{"compound": "TbTiSi", "space_group": "P4/nmm", "method": "r²SCAN", "remark": "4f levels left out", "computed band gap [eV]": 0.0}
{"compound": "alpha-Ag3VO4", "lab value": "volume = 14.58 Å³/atom (100 K, diffraction)", "method": "r2SCAN+rVV10", "volume per atom [Å³ per atom]": 14}